Simulation summary

Ga12Al4AsN13P2 in Pm, close dopant pair by GGA-PBEsol -> N(E) within ~0.4 eV of EF 0.057 states/eV per atom, pair interaction energy (negative = attractive) -0.386 eV
Hf2TaNi in P4/mmm, (110) surface plane, 11.0 Å thin film by r²SCAN+rVV10 -> work function Φ 4.29 eV
Ta2NbSbO10 in Cm, neutral O vacancy (site 5 of 8), 28-atom cell, from the pure elements by r²SCAN (remark: doubtful: it includes the strain energy of another functional's geometry) -> defect formation energy 2.37 eV
Nb4Mo, (110) thin film, around 10 Å thick, {310} surface in the parent cubic setting by HSE -> computed bandgap 0.00 eV
Cs2AgBiCl6 (cesium silver bismuth chloride) in I4/m, (100) surface plane, 3.8 Å thin film by HSE -> valence band maximum below the vacuum level 5.83 eV; vs measured: Cs2AgBiCl6 (Fm-3m): ionisation energy 6 eV (film, UPS)
MAX-phase V2GaC, C-site F, 1 out of 8 by r²SCAN -> energy of substitution 0.55 eV
CaPt2GeSi in P4/nmm, (100) surface plane, 8.5 Å thin film by HSE -> work function Φ 4.23 eV
U2PN2 in P-3m1, (11-20) surface plane, 3.7 Å thin film by GGA-PBEsol -> magnetization M 0.60 μB/atom
La5Ga2 in C2/c, (100) surface plane, 8.0 Å thin film by r²SCAN+D3(BJ) -> specific surface energy 1.00 J/m²
Cr2Mn3Al in P4/mmm, Cr-site Mo, 1 out of 8 by HSE -> N(E) within ~0.4 eV of EF 0.261 states/eV per atom
Hf2Zr2SnS10 in C2/m by rVV10 (remark: without LO-TO splitting) -> highest Γ-point phonon frequency 328 cm⁻¹
ordered Cd0.8Hg0.2Te in I-4m2, (100) surface plane, 9.2 Å thin film by HSE12s -> computed bandgap 1.93 eV; vs measured: bulk Cd0.8Hg0.2Te (alloy, F-43m): band gap 1.05 eV (300 K, optical transmission)
Cs2HgClBr3 in Immm by BEEF-vdW -> average electron effective mass 0.56 mₑ
MoCo2Pt, (100) thin film, thickness ≈ 7 Å, Ni substituted for the outermost Co by r²SCAN -> N(E) within ~0.2 eV of EF 0.923 states/eV per atom, spin polarization near EF -3.56 %, maximum local spin moment 1.755 μB
PtNb2S4Se2 in C2/m, neutral Pt-on-S antisite (next to 3 Nb), 27-site supercell, all Δμ = 0 relative to the elemental phases by r²SCAN+rVV10 -> defect formation energy 2.00 eV
RbCaCl3 (rubidium calcium chloride) in P4/mbm, (100) surface plane, 11.1 Å thin film by r²SCAN -> valence band maximum below the vacuum level 7.38 eV
Ti2TaNbN4 in I4/mmm by HSEsol -> computed bandgap 0.00 eV
Na3Ca3InP4 in P6_3mc, Na-site Li, 1 out of 12 by DSH -> computed maximum gap around the Fermi energy 2.008 eV, computed HOMO-LUMO gap 2.008 eV
BaCoO3 (barium cobaltite) in Cmcm, (100) surface plane, 5.7 Å thin film by PET-OMat-S (machine-learned potential) -> specific surface energy 0.54 J/m²
InGaSSe, two-dimensional crystal by GGA-PBEsol -> conduction band minimum below the vacuum level 4.55 eV
L10 VPt, (110) surface plane, 13.2 Å thin film by MEAM (force field) -> specific surface energy 2.77 J/m²
MgCdZn2O4 in P-42m, Mg-site Bi, 1 out of 4 by PET-MAD-S 1.6 (machine-learned potential) -> energy of substitution 4.49 eV
Mn2ZrWO8 in Cmmm, (010) surface plane, 3.5 Å thin film by HSEsol (remark: not the ground state) -> valence band maximum below the vacuum level 8.19 eV
Ba3Sr3AgZn2 in P31m, Hg substituting for Zn, 1 in 6 by PET-OMat-S (machine-learned potential) (remark: doubtful: it relaxed to a cell whose proportions differ from the given one's by over 8%) -> energy of substitution -0.79 eV